Ti2NiZn5 (I4/mmm) by MACE-MPA-0 (machine-learned potential) -> average volume per atom 14.4 A^3/atom
low quartz (silicon(IV) oxide) by LDA -> average volume per atom 12.2 A^3/atom [experimental value: volume 12.56 Å³/atom (diffraction)]